crystal & space group & case & experiment & method & remark & result \\
\hline
VS2 & - & sheet & - & WC & - & average DOS within approximately ±0.2 eV of the Fermi level 0.744 states/eV per atom; spin polarization near the Fermi level 1.17 %; max. atomic spin moment m_s 0.162 μB \\
W5Co3Pt2 & P4/mmm & - & - & r²SCAN & - & average DOS within approximately ±0.2 eV of the Fermi level 0.597 states/eV per atom \\
LaLuAl2O6 & P4/mmm & - & - & PBE & - & ρ_calc 7.359 g/cm³; average nearest-neighbour interatomic distance 2.010 Å; cell length a 3.741 Å; unit-cell edge length c 7.478 Å; ⟨d_NN⟩ (Lu site, 12-fold coordination) 2.611 Å \\
tetragonal Ti2CoCu & #123 & -2% biaxial strain in the (100) plane & - & PBE & - & unit-cell edge length c 6.164 Å; ρ_calc 6.578 g/cm³; average nearest-neighbour interatomic distance 2.597 Å; minimum first-shell distance around Ti 2.577 Å; d_max from Ti to its first coordination shell 3.219 Å; ε_⊥ (normal to the (100) plane) 3.181 % \\
Al2PAs & R3m & - & - & PBE & - & transverse wave speed c_T in a polycrystalline solid 3.803 km s⁻¹; Debye temperature from elastic constants 447.9 K \\
tetragonal Ba2NbSnO6 & #123 & - & - & SCAN & doubtful & average DOS within approximately ±0.2 eV of the Fermi level 0.155 states/eV per atom \\
tetragonal ordered Ti0.5Zr0.5O2 & #115 & - & - & PBEsol & - & volume per atom 10.4 Å3/atom \\
rhombohedral ordered Zr0.75Hf0.25O2 & #166 & - & - & MACE-MPA-0 (machine-learned potential) & - & volume per atom 11.3 Å3/atom \\
trigonal AgBaGaF6 & #149 & - & - & r2SCAN+D3(BJ) & - & theoretical minimum direct band gap 3.152 eV \\
CrN & I4/mmm & +0.5% biaxial strain in the (001) plane & unstrained CrN (Fm-3m): volume 8.92 Å³/atom (diffraction) & PBEsol & - & volume per atom 8.5 Å3/atom \\
tetragonal Ca4ZnO5 & #139 & +1.5% uniaxial strain along [001] & - & rigid-ion Morse (force field) & - & volume per atom 13.0 Å3/atom \\
orthorhombic Fe5Ni & #65 & at 7.5 GPa & - & PBEsol & - & volume per atom 10.8 Å3/atom \\
orthorhombic PbCd2SeTe2 & #44 & - & - & LDA & - & theoretical energy band gap 0.97 eV \\
Sr3Al2Sn2 & Immm & - & - & PBEsol & - & d_max from Sn to its first coordination shell 2.711 Å \\
trigonal Ti3Se4Te2 & #164 & - & - & PBE+D3(BJ) & - & ρ_calc 6.037 g/cm³; average nearest-neighbour interatomic distance 2.611 Å; cell length a 3.539 Å; unit-cell edge length c 18.12 Å; ⟨d_NN⟩ (Ti site, 6-fold coordination) 2.612 Å \\
PbSi4Ge5 & R3m & - & - & LDA & - & formation energy per atom 0.13 eV atom⁻¹ \\